LaSn6Ru3IrTe6 (R-3) | r²SCAN | highest principal lattice thermal conductivity (LTC) at 300 K from an r2SCAN phonon BTE calculation: 0.89 W/m-K
rhombohedral YAlB2O6 (#148), temperature: 300 | r²SCAN | highest principal lattice thermal conductivity (LTC) at 300 K from an r2SCAN phonon BTE calculation: 12.52 W/m-K | isotopically pure average lattice thermal conductivity at 300 K (r2SCAN, BTE): 11.72 W/m-K | four-phonon (4ph) share of scattering among the phonons responsible for heat transport at 300 K from the Peierls–Boltzmann equation in r2SCAN: 3.5 % | phonon MFP at 50% of cumulative κL at 300 K from the Boltzmann transport equation with r2SCAN: 49.8 nm | phononic thermal conductivity κph parallel to the crystallographic a axis at 300 K from the BTE at the r2SCAN level: 12.52 W/m-K | κ_lat,b (300 K, BTE, r2SCAN): 12.52 W/m-K
tetragonal GaRu2ReGe4 (#118), temperature: 300 | r²SCAN | highest principal lattice thermal conductivity (LTC) at 300 K from an r2SCAN phonon BTE calculation: 2.21 W/m-K | isotopically pure average lattice thermal conductivity at 300 K (r2SCAN, BTE): 2.02 W/m-K | four-phonon (4ph) share of scattering among the phonons responsible for heat transport at 300 K from the Peierls–Boltzmann equation in r2SCAN: 13.9 % | phonon MFP at 50% of cumulative κL at 300 K from the Boltzmann transport equation with r2SCAN: 21.8 nm | phononic thermal conductivity κph parallel to the crystallographic a axis at 300 K from the BTE at the r2SCAN level: 2.21 W/m-K | κ_lat,b (300 K, BTE, r2SCAN): 2.21 W/m-K
calcite-type scandium borate, temperature: 300, grain: 20 | r²SCAN | highest principal lattice thermal conductivity (LTC) at 300 K from an r2SCAN phonon BTE calculation: 18.34 W/m-K | isotopically pure average lattice thermal conductivity at 300 K (r2SCAN, BTE): 18.13 W/m-K | four-phonon (4ph) share of scattering among the phonons responsible for heat transport at 300 K from the Peierls–Boltzmann equation in r2SCAN: 5.0 % | phonon MFP at 50% of cumulative κL at 300 K from the Boltzmann transport equation with r2SCAN: 33.1 nm | phononic thermal conductivity κph parallel to the crystallographic a axis at 300 K from the BTE at the r2SCAN level: 18.34 W/m-K | κ_lat,b (300 K, BTE, r2SCAN): 18.34 W/m-K [expt.: thermal conductivity = 23 W/(m K) (along c, 300 K, absolute steady-state longitudinal heat flow)]
monoclinic ZnCo2O4 (zinc cobaltite) (#10) | r²SCAN | highest principal lattice thermal conductivity (LTC) at 300 K from an r2SCAN phonon BTE calculation: 17.05 W/m-K | lattice heat conductivity over linear thermal expansivity (λ_lat/α) at 300 K with the r2SCAN functional: 1.06 MW/m
ZrSiO4 (I41/amd), temperature: 300 | r²SCAN | highest principal lattice thermal conductivity (LTC) at 300 K from an r2SCAN phonon BTE calculation: 24.15 W/m-K | isotopically pure average lattice thermal conductivity at 300 K (r2SCAN, BTE): 21.94 W/m-K | four-phonon (4ph) share of scattering among the phonons responsible for heat transport at 300 K from the Peierls–Boltzmann equation in r2SCAN: 3.6 % | phonon MFP at 50% of cumulative κL at 300 K from the Boltzmann transport equation with r2SCAN: 55.0 nm | phononic thermal conductivity κph parallel to the crystallographic a axis at 300 K from the BTE at the r2SCAN level: 20.20 W/m-K | κ_lat,b (300 K, BTE, r2SCAN): 20.20 W/m-K [expt.: thermal conductivity = 0.0401 W/(cm K) (zircon, single crystal, in the basal plane, 318.7 K, natural crystal with some impurity)]
hexagonal Ta3BiS6 (#182), temperature: 300 | r²SCAN (remark: without scattering by electrons) | highest principal lattice thermal conductivity (LTC) at 300 K from an r2SCAN phonon BTE calculation: 10.78 W/m-K | isotopically pure average lattice thermal conductivity at 300 K (r2SCAN, BTE): 8.05 W/m-K | phononic thermal conductivity κph parallel to the crystallographic a axis at 300 K from the BTE at the r2SCAN level: 10.78 W/m-K | κ_lat,b (300 K, BTE, r2SCAN): 10.78 W/m-K | r2SCAN BTE lattice thermal conductivity along c at 300 K: 2.45 W/m-K
tetragonal Si2C (disilicon carbide) (#138), temperature: 300 | r²SCAN | highest principal lattice thermal conductivity (LTC) at 300 K from an r2SCAN phonon BTE calculation: 180.58 W/m-K | isotopically pure average lattice thermal conductivity at 300 K (r2SCAN, BTE): 176.19 W/m-K | four-phonon (4ph) share of scattering among the phonons responsible for heat transport at 300 K from the Peierls–Boltzmann equation in r2SCAN: 2.5 % | phonon MFP at 50% of cumulative κL at 300 K from the Boltzmann transport equation with r2SCAN: 758.3 nm | phononic thermal conductivity κph parallel to the crystallographic a axis at 300 K from the BTE at the r2SCAN level: 180.58 W/m-K | κ_lat,b (300 K, BTE, r2SCAN): 180.58 W/m-K
alpha-tin monoxide, temperature: 300 | r2SCAN+rVV10 (remark: without scattering by electrons) | highest principal lattice thermal conductivity (LTC) at 300 K from an r2SCAN phonon BTE calculation: 12.24 W/m-K | isotopically pure average lattice thermal conductivity at 300 K (r2SCAN, BTE): 9.61 W/m-K | phononic thermal conductivity κph parallel to the crystallographic a axis at 300 K from the BTE at the r2SCAN level: 12.24 W/m-K | κ_lat,b (300 K, BTE, r2SCAN): 12.24 W/m-K | r2SCAN BTE lattice thermal conductivity along c at 300 K: 4.00 W/m-K
triclinic Be3GePN5 (#1), temperature: 300 | r²SCAN | highest principal lattice thermal conductivity (LTC) at 300 K from an r2SCAN phonon BTE calculation: 72.26 W/m-K | isotopically pure average lattice thermal conductivity at 300 K (r2SCAN, BTE): 73.72 W/m-K | four-phonon (4ph) share of scattering among the phonons responsible for heat transport at 300 K from the Peierls–Boltzmann equation in r2SCAN: 1.4 % | phonon MFP at 50% of cumulative κL at 300 K from the Boltzmann transport equation with r2SCAN: 227.0 nm | phononic thermal conductivity κph parallel to the crystallographic a axis at 300 K from the BTE at the r2SCAN level: 69.08 W/m-K | κ_lat,b (300 K, BTE, r2SCAN): 63.90 W/m-K
cubic Ba4GeSb4 (#218), temperature: 300 | r2SCAN+rVV10 | highest principal lattice thermal conductivity (LTC) at 300 K from an r2SCAN phonon BTE calculation: 1.29 W/m-K | isotopically pure average lattice thermal conductivity at 300 K (r2SCAN, BTE): 1.30 W/m-K | four-phonon (4ph) share of scattering among the phonons responsible for heat transport at 300 K from the Peierls–Boltzmann equation in r2SCAN: 3.6 % | phonon MFP at 50% of cumulative κL at 300 K from the Boltzmann transport equation with r2SCAN: 32.8 nm | phononic thermal conductivity κph parallel to the crystallographic a axis at 300 K from the BTE at the r2SCAN level: 1.29 W/m-K | κ_lat,b (300 K, BTE, r2SCAN): 1.29 W/m-K
orthorhombic SnRbGe2As3 (#62), temperature: 300 | r²SCAN | highest principal lattice thermal conductivity (LTC) at 300 K from an r2SCAN phonon BTE calculation: 3.85 W/m-K | isotopically pure average lattice thermal conductivity at 300 K (r2SCAN, BTE): 1.68 W/m-K | four-phonon (4ph) share of scattering among the phonons responsible for heat transport at 300 K from the Peierls–Boltzmann equation in r2SCAN: 9.4 % | phonon MFP at 50% of cumulative κL at 300 K from the Boltzmann transport equation with r2SCAN: 14.6 nm | phononic thermal conductivity κph parallel to the crystallographic a axis at 300 K from the BTE at the r2SCAN level: 0.64 W/m-K | κ_lat,b (300 K, BTE, r2SCAN): 3.85 W/m-K
CuB3SeS3 (C2/m) | r²SCAN | highest principal lattice thermal conductivity (LTC) at 300 K from an r2SCAN phonon BTE calculation: 5.57 W/m-K
orthorhombic ZnMgO2 (#33) | r²SCAN | highest principal lattice thermal conductivity (LTC) at 300 K from an r2SCAN phonon BTE calculation: 28.24 W/m-K
orthorhombic Ca3Sb2 (calcium antimonide) (#62), temperature: 300 | r²SCAN | highest principal lattice thermal conductivity (LTC) at 300 K from an r2SCAN phonon BTE calculation: 2.08 W/m-K | isotopically pure average lattice thermal conductivity at 300 K (r2SCAN, BTE): 1.71 W/m-K | four-phonon (4ph) share of scattering among the phonons responsible for heat transport at 300 K from the Peierls–Boltzmann equation in r2SCAN: 5.3 % | phonon MFP at 50% of cumulative κL at 300 K from the Boltzmann transport equation with r2SCAN: 19.6 nm | phononic thermal conductivity κph parallel to the crystallographic a axis at 300 K from the BTE at the r2SCAN level: 1.65 W/m-K | κ_lat,b (300 K, BTE, r2SCAN): 2.08 W/m-K
orthorhombic Ga2CdGeN4 (#31), temperature: 300 | r2SCAN+rVV10 | highest principal lattice thermal conductivity (LTC) at 300 K from an r2SCAN phonon BTE calculation: 49.21 W/m-K | isotopically pure average lattice thermal conductivity at 300 K (r2SCAN, BTE): 47.91 W/m-K | four-phonon (4ph) share of scattering among the phonons responsible for heat transport at 300 K from the Peierls–Boltzmann equation in r2SCAN: 3.5 % | phonon MFP at 50% of cumulative κL at 300 K from the Boltzmann transport equation with r2SCAN: 504.7 nm | phononic thermal conductivity κph parallel to the crystallographic a axis at 300 K from the BTE at the r2SCAN level: 46.23 W/m-K | κ_lat,b (300 K, BTE, r2SCAN): 39.10 W/m-K